First-principles data

According to DFT (PBEsol), La4CoBi2 (space group I4/mmm) has a min. optical phonon freq. at Γ (imag. as negative) of 48.66 cm^-1.
At the PET-OMat-S (machine-learned potential) level, Fe2Co3Pt2Ni (space group I-4m2) shows a min. optical phonon freq. at Γ (imag. as negative) of 99.75 cm^-1.
According to DFT (PBEsol), ordered CsTa0.25Nb0.75N2 (space group P-4) has an optical absorption threshold at 10 per micron of 2.204 eV, a reflectance at 589 nm of 32.03 %, a refractive index at a wavelength of 589 nm of 3.586, a 589 nm extinction coefficient of 0.267, a refractive index at a wavelength of 193 nm of 2.213 and a 193 nm extinction coefficient of 1.252.
According to hybrid DFT (HSE06), Mg4La4CdAg3In4 (space group P-43m) has a Hill-averaged Poisson ratio of 0.363, a speed of sound (longitudinal, polycrystalline) of 3.451 km/s, an isotropic aggregate VS of 1.601 km/s and a Debye temperature from elastic constants of 182.7 K.
At the hybrid DFT (HSE06) level, Ta2Nb2GeP7 (space group P1) shows an electronic DOS in a window of about ±0.4 eV centered on the Fermi energy of 0.239 states/eV per atom.
According to mBEEF, ordered Sn0.5Si0.5C3 (space group Amm2) (remark: doubtful: the k-mesh, or the interpolation on it, may be too coarse) has a reflectance at 589 nm of 16.14 %, a refractive index at a wavelength of 589 nm of 1.524 and a 589 nm extinction coefficient of 0.948.
At the MACE-MPA-0 (machine-learned potential) level, TaWCo3Cu (space group R3m) shows a bulk modulus of 231 GPa.
According to DFT-LDA, ordered In0.5Al0.5P0.25Sb0.75 (space group P-4m2) (remark: doubtful: it includes the strain energy of another functional's geometry) has a heat of formation of -0.13 eV atom⁻¹.
According to DFT-LDA, WOBr2I2 (space group P1) has a calculated energy gap of 0.33 eV.
At the hybrid DFT (HSE06) level, Cs2ZrClBr5 (space group I4mm) shows a calculated energy gap of 4.02 eV.
According to r2SCAN+rVV10, O3-CoO2 has an electronic DOS in a window of about ±0.2 eV centered on the Fermi energy of 0.664 states/eV per atom, an average Fermi velocity of 1.766 10⁵ m/s, a spin polarisation near the Fermi level of -97.82 % and a max. atomic spin moment ms of 0.713 μ_B.
At the rev-vdW-DF2 level, Li4UO5 (space group I4/m) ((001) plane strained biaxially by +2.25%, remaining dimensions unchanged) shows an E_strained − E_unstrained of 4.559 meV per atom and an average in-plane stress (σxx + σyy)/2 (tensile > 0) of 3.509 GPa.
At the MACE-MPA-0+D3(BJ) (machine-learned potential) level, FeGaI6 (space group Cm) shows a heat of formation of -0.66 eV atom⁻¹.
At the hybrid DFT (HSE06) level, NaBaLaBr6 (space group P3) ((0001)-plane biaxial strain: +1%) (remark: doubtful) shows a hole effective mass mh* harmonically averaged over directions of 0.912 mₑ.
According to DFT (PBEsol), SrCaTeO5 (space group Cm) has an arithmetic mean of the Voigt and Reuss shear moduli of 23.58 GPa, an isotropic Young's modulus in the Voigt–Reuss–Hill (VRH) scheme of 65.19 GPa, a Hill-averaged Poisson ratio of 0.383, a speed of sound (longitudinal, polycrystalline) of 5.298 km/s and an isotropic aggregate VS of 2.311 km/s.
At the DFT (r2SCAN) level, B7NP6 (space group R3m) shows a hole effective mass mh* harmonically averaged over directions of 0.357 mₑ.
At the r2SCAN+D3(BJ) level, CuGaTe2 (space group Pm) ((001)-plane biaxial strain: +1.6%) (remark: doubtful: the gap is so narrow that the bands may be crossed or inverted) shows a calculated energy gap of 0.09 eV. In the lab, unstrained CuGaTe2 (chalcopyrite, I-42d) shows a band gap of 1.24 eV.
At the DFT (PBEsol) level, MoPt2Al4 (space group R-3m) shows a Debye temperature from elastic constants of 380.6 K.
According to PET-OMat-S (machine-learned potential), PdZn2Al (space group P63/mmc) has a V/N of 15.8 A^3/atom.
At the DFT (r2SCAN) level, FePt2Mn6 (space group C2/m) (remark: not the ground state) shows a calculated energy gap of 0.00 eV.
According to MACE-MPA-0 (machine-learned potential), Ti8AgAuIn6 (space group I4/mmm) has an elastic stiffness constant C44 of 75.24 GPa, a Hill-averaged Poisson ratio of 0.295, a speed of sound (longitudinal, polycrystalline) of 4.578 km/s, an isotropic aggregate VS of 2.470 km/s and a Debye temperature from elastic constants of 309.8 K.
At the DFT (r2SCAN) level, Li2CdSi (space group Fm-3m) shows a V/N of 15.8 A^3/atom.
At the HSEsol level, Pd2NiSn (space group P4/mmm) shows a calculated energy gap of 0.00 eV.
According to DFT (PBEsol), Na2PdNiO4 (space group P2/m) (spin spiral, turn angle 120°) has a net magnetization of 0.00 μ_B/atom.
At the PET-OMat-S (machine-learned potential) level, LiCoFeO3 (space group C2) shows a bulk modulus of 150 GPa.
According to DFT (r2SCAN), rock-salt SrO (space group Fm-3m) ((110)-plane biaxial strain: +1%) has a V/N of 17.5 A^3/atom. Measurements on unstrained SrO (Fm-3m) find a volume of 17.01 Å³/atom (diffraction).
According to hybrid DFT (HSE06), Cs2SrCdSb2 (space group P-4m2) has a calculated energy gap of 1.16 eV.
According to DFT-LDA, TiSi3O8 (space group P2/m) (+1.5% biaxial strain in the (001) plane, other dimensions held) has a calculated energy gap of 1.08 eV.
At the DFT-LDA level, RhCo3C (space group Pm-3m) (remark: doubtful: it includes the strain energy of another functional's geometry) shows a heat of formation of 0.23 eV atom⁻¹.
At the hybrid DFT (HSE06) level, Al2Se3S2 (space group Cm) (-1% axial strain in the [010] direction) shows a maximum first-shell bond length around selenium of 2.842 Å and an average transverse strain of 0.408 %.
At the SevenNet-0 (machine-learned potential) level, MgGeZnSe3 (space group P3m1) shows a heat of formation of -0.58 eV atom⁻¹.
At the hybrid DFT (HSE06) level, Ga4SbBi3 (space group R3m) shows an electronic DOS in a window of about ±0.2 eV centered on the Fermi energy of 0.021 states/eV per atom.